Crystal; Symmetry; System; Functional; Result; observed
cattierite (CoS2); -; -; DFT (PBEsol); spin magnetic moment μS on the cobalt atom 0.76 Bohr magnetons; ordered moment = 0.85 μB (for Co, neutron diffraction)
cubic CoPt3; No. 221; -; r²SCAN+D3; "spin magnetic moment μS on the cobalt atom 2.28 Bohr magnetons; spin magnetic moment μS on the platinum atom 0.30 Bohr magnetons"; ordered moment = 1.64 μB (for Co, polarized neutron diffraction), ordered moment = 0.26 μB (L1_2 ordered, for Pt, bulk, chemically ordered, polarized neutron scattering)
rhombohedral Co3Sn2S2; No. 166; -; r²SCAN+D3; spin magnetic moment μS on the cobalt atom 0.43 Bohr magnetons; ordered moment = 0.3 μB (rhombohedral shandite, for Co, earlier transport measurements as cited)
ilmenite-type CoTiO3; -; -; DFT (PBEsol); spin magnetic moment μS on the cobalt atom 2.39 Bohr magnetons; ordered moment = 3.08 μB (ilmenite, for Co, 1.5 K, neutron powder diffraction)
CoGa2O4; Imma; on the r2SCAN+U structure; r²SCAN with its own U and V; spin magnetic moment μS on the cobalt atom 2.64 Bohr magnetons; -
MnP-type CoP; -; -; rev-vdW-DF2; spin magnetic moment μS on the cobalt atom 0.00 Bohr magnetons; -
tetragonal Co2B; No. 140; -; vdW-DF3-opt2; spin magnetic moment μS on the cobalt atom 0.99 Bohr magnetons; ordered moment = 0.76 μB (tetragonal I4/mcm, for Co, magnetization)
Co4Nb2O9; P-3c1; -; r²SCAN+D4; spin magnetic moment μS on the cobalt atom 2.52 Bohr magnetons; ordered moment = 3 μB (for Co, approximate, neutron diffraction)